Simulation summary

[r²SCAN+rVV10] Tl2PbSb (120) surface (Pbcm, no. 57): E_vac − EF = 3.94 eV
[r²SCAN] Lu4Hf3O12 (P-1, no. 2): shear elastic modulus = 87 GPa, modulus of elasticity = 224 GPa
[r²SCAN+U] Fe9O10 (P-1, no. 2), face: (1 2 0): OER overpotential = 0.88 V, ΔG_O* − ΔG_OH* = 2.11 eV, OH adsorption free energy = 0.46 eV
[r²SCAN+U (on a learned potential's structures, which DFT didn't relax again where its forces were small, with any size correction from that potential's own relaxations)] sarcopside-type Ni3(PO4)2 (P2_1/c, no. 14): interstitial Cu migration barrier along the lowest-energy path = 2.074 eV
[r²SCAN] AgCd2AlTe4 (I-42m), (001) surface: surface formation energy = 0.34 J/m2
[r²SCAN] Pt6Si5 (001) surface (P2_1/m, no. 11): E_vac − EF = 5.11 eV
[r²SCAN+rVV10] CaGaAlSe4 (Ama2): shear elastic modulus = 23 GPa, modulus of elasticity = 59 GPa
[r²SCAN] MgAuO2 (Cmmm): formation enthalpy = -1.51 eV atom⁻¹
[r²SCAN] SrVTeO6 (P-31c, no. 163): density = 4.87 g/cm³, decomposition energy (negative if stable) = 22 meV per atom, cohesive energy per atom = 5.09 eV atom⁻¹
[PBEsol] CdGa2SnAs4 (I-42m): cell volume per atom = 25.2 Å^3/atom
[RPBE] MnPd3Ge2 (10-10) surface (P-62m, no. 189): adsorption energy of atomic hydrogen at the GGA-RPBE level = -0.34 eV
[the study of doping limits (r²SCAN, against HSE06's band edges)] Zn2SnO4 (P4122): p-type pinning energy relative to the VBM = 1.63 eV, n-type dopability limit below the conduction-band minimum (CBM) = -0.68 eV
[r²SCAN] MgZn7Se8 (F-43m, no. 216): cell volume per atom = 23.2 Å^3/atom
[r²SCAN] HfPd6Sn (P4/mmm, no. 123), N in an interstitial position: binding energy of an extra nitrogen atom to the host lattice = -1.43 eV, effective volume of one added nitrogen atom = 10.2 Å^3, net spin moment change of the simulation cell after inserting one nitrogen atom = 0.00 Bohr magnetons
[r²SCAN+rVV10] CsGdZnTe3 (Cmcm): cell volume per atom = 36.1 Å^3/atom; vs experiment: volume = 35.98 Å³/atom (153 K, diffraction)
[r²SCAN] gamma-ZrH: cell volume per atom = 13.1 Å^3/atom; vs experiment: volume = 13.01 Å³/atom (diffraction)
[r²SCAN] ThCo2Al5 (103) surface (Immm, no. 71), nonmagnetic calculation: surface formation energy = 1.51 J/m2
[r²SCAN] ZrV47N24 (Cm, no. 8), dilute Zr impurity: enthalpy of solution of the dopant = 0.03 eV, dopant solution enthalpy ΔH_sol at the solid solubility limit = 1.26 eV, solute misfit volume ΔV = 8.1 Å^3, binding energy E_bind between a dopant atom and a vacancy = 0.29 eV
[r²SCAN] Al16Ti7TaO40 (Fmm2, no. 42): formation enthalpy = -3.26 eV atom⁻¹
[r²SCAN+U] pyrochlore Lu2Ti2O7 (Fd-3m, no. 227): calculated Eg^dir = 3.27 eV
[r²SCAN+rVV10] Ag2HgGeTe2S2 (C2, no. 5): K0 = 41 GPa
[r²SCAN] LaNi2AsN (152) surface (Cmcm, no. 63), nonmagnetic calculation: surface formation energy = 1.22 J/m2
[r²SCAN] RbNaSmTaO5 (P4/nmm, no. 129) (remark: 4f moments left out): net spin moment = 0.00 Bohr magnetons per atom
[r²SCAN] Be15TiS16 (I-43m, no. 217) (remark: the magnetic order is undecided): largest atomic magnetic moment = 1.34 Bohr magnetons, magnetic polarization J = 0.05 T, ferromagnetic stabilization energy relative to the lowest competing magnetic order = -1 meV per magnetic atom